stannite Ag2ZnSiS4 by DFT (LDA) → computed E_g^dir 1.115 eV [experiment: Ag2ZnSiS4 (Pc): optical gap 3.28 eV (at an unstated temperature, by diffuse reflectance spectroscopy)]
tetragonal TaSiSb (No. 129) by DFT-PBEsol → intrinsic resistivity at 300 K 27.8 μΩ cm
monoclinic zirconium niobium carbide (Zr2NbC2) (No. 15) by DFT (r2SCAN) → mean bond length between the Zr site and its 4 nearest neighbours 2.329 Å
Ta6AlGa (Pm-3) by hybrid DFT (HSE06) → electronic density of states near the Fermi level (within about 0.2 eV) 1.105 states/eV per atom
Hf3TiP4 (P3m1) by r²SCAN+SOC → average volume per atom 17.3 Å^3/atom
tetragonal Cr-Rh compound CrRh4 (No. 87), +1% strain applied along the [100] axis by rev-vdW-DF2 → net spin moment 0.31 Bohr magnetons per atom
cubic Mg-Zr-Fe compound MgZrFe4 (No. 216) by DFT (LDA) → net spin moment 0.81 Bohr magnetons per atom
rhombohedral indium gallium aluminum antimonide (InGa3Al3Sb7) (No. 160) by DFT-PBEsol → lowest zone-centre optic mode frequency (negative when imaginary) 24.58 cm^-1, c-axis κ_lat at 300 K 8.646 W/mK